CaSO$_4$ (P6$_2$22), neutral S vacancy (V$_\text{S}$), 36-atom supercell, elemental reference states by GGA-PBEsol => ΔE$_f$ 9.27 eV
AlIn$_2$N$_3$ (Cm), Si replacing N (Si$_\text{N}$) (site 2 of 6), 4.17% Si substitution by r²SCAN => total magnetization of the cell 1 μ_B, largest single-site spin moment (m$_{max}$) 0.175 μ_B
PaC$_2$, (001)-oriented slab, roughly 9 Å in thickness, outermost C sites occupied by Ge by r²SCAN (remark: doubtful) => density of electronic states g(E) within roughly 0.2 eV on either side of the Fermi level 0.510 states/eV per atom
NiRe$_3$ (0001) (P6$_3$/mmc), 6.6 Å thick film by GGA-PBE => E$_{surf}$ 2.93 J/m2
Ni$_2$Mo$_2$W (100) (C2/m), 4.0 Å thick film by GGA-PBE => average nearest-neighbour interatomic distance 2.565 Å, film thickness measured between the outermost atomic centers 2.322 Å, minimum nearest-neighbour distance 2.556 Å
HgZnSTe (R3m) by HSEsol => calculated largest spacing between adjacent energy levels near the Fermi level 0.535 eV, calculated occupied-unoccupied gap 0.535 eV
TiSSe (P6$_3$mc), atomically thin sheet, thickness of 3 layers by PBE+D3(BJ) => energy of cleavage 0.51 J/m2
antifluorite Be$_2$B by RPBE => calculated band gap 0.00 eV
corundum-type In$_2$O$_3$ (0001), 12.1 Å thick film by PBEsol+D3(BJ) => calculated minimum direct band gap 1.288 eV [expt.: bulk In2O3 (Ia-3): band gap = 2.95 eV (ceramic, diffuse reflectance)]
In4GaAlP6 (P1), neutral In vacancy (site 2 of 4), 36-atom cell, from the pure elements by r²SCAN (remark: doubtful: it includes the strain energy of another functional's geometry) => ΔE$_f$ 4.59 eV
OsO$_3$ (Pm$\bar{3}$m) by r²SCAN (remark: doubtful) => density of electronic states g(E) within roughly 0.4 eV on either side of the Fermi level 0.343 states/eV per atom
Sn$_2$SiGeC$_4$ (P$\bar{4}$m2), neutral Sn antisite on the Si site (Sn$_\text{Si}$), 32-atom supercell, elemental reference states by rVV10 (remark: doubtful: it includes the strain energy of another functional's geometry) => ΔE$_f$ 2.31 eV
Hf2Zr2Te3S2Se3, sheet by GGA-PBE (remark: doubtful: so small a gap may close between the k-points) => calculated band gap 0.02 eV
ZrMoSe2Te2 (Cm), sheet, 1 layer by LDA => vacuum work function 4.99 eV
KTl2Bi3S6 (C2/m) by GGA-PBEsol (remark: doubtful: it relaxed to a cell whose proportions differ from the given one's by over 8%) => direction-averaged optical dielectric constant 12.93, long-wavelength index of refraction (isotropic average) 3.596
MnSeO$_4$ (Cmcm) by GGA-PBEsol (remark: not the ground state) => a 5.560 Å, b lattice parameter 8.350 Å, cell length c 6.730 Å